Within PET-OMAD-S (machine-learned potential), orthorhombic TiNb₂WN₄ (space group Pmm2) is found to have a cell volume per atom of 10 Å³ per atom.

trigonal elemental selenium (-2.25% biaxial strain in the (10-10) plane) was studied in r2SCAN+D4, where its cell volume per atom equals 27 Å³ per atom. Experiment gives unstrained Se (P3221) a volume of 27.10 Å³/atom (diffraction).

tetragonal CuBiOTe (space group P4/nmm) (+1.5% uniaxial strain along [100], other dimensions held) was studied in PBEsol, where its minimum optical phonon frequency ω_min at the Γ point (imaginary modes negative) equals 41.87 cm^-1.

Within r²SCAN, hexagonal NaAlAsH (space group P6₃mc) is found to have a cell volume per atom of 19 Å³ per atom.

trigonal LaLuCu₂O₄ (space group P3̄m1) was studied in mBEEF, where its electron effective mass equals 0.82 mₑ.

Within PET-OMat-S (machine-learned potential), IrAuCu2 (space group R3m) is found to have a compression modulus of 182 GPa.

monoclinic magnesium metavanadate (space group C2/m) was studied in MACE-MPA-0 (machine-learned potential), where its cell volume per atom equals 14 Å³ per atom. Experiment gives it a volume of 11.28 Å³/atom (diffraction).

rhombohedral CdAl₄P₄S (space group R3m) was studied in r2SCAN+D4, where its ΔEf equals -0.8 eV atom⁻¹.

orthorhombic ordered In₀.₇₅Ga₀.₂₅P (space group Amm2) was studied in PBEsol, where its highest Gamma-point phonon wavenumber of the calculated cell equals 356.6 cm^-1 and its energy relative to the composition-weighted average of GaP and InP in their P42/mnm forms equals 19.07 meV/atom.

trigonal KIrSe₂ (space group P3̄m1) was studied in PBEsol, where its compression modulus equals 63 GPa.

Within r²SCAN, Cs2ZnSnCl6 (space group Fm-3m) is found to have an electron effective mass of 0.33 mₑ.

Within r²SCAN, tetragonal HfCo₂B₂ (space group I4/mmm) is found to have a cell volume per atom of 10 Å³ per atom.

Within PBEsol, tetragonal Tl₂HSI (space group P4mm) is found to have a minimum optical phonon frequency ω_min at the Γ point (imaginary modes negative) of -126.9 cm^-1.

orthorhombic Zr₂Zn₃Ge (space group Pmm2) was studied in SevenNet-0 (machine-learned potential), where its ΔEf equals -0.4 eV atom⁻¹.

Y2Ir3Ga (space group R-3m) was studied in PET-OMat-S (machine-learned potential), where its cell volume per atom equals 18 Å³ per atom.

tetragonal K₂CsOBr (space group P4/mmm) was studied in GAM, where its compression modulus equals 17 GPa.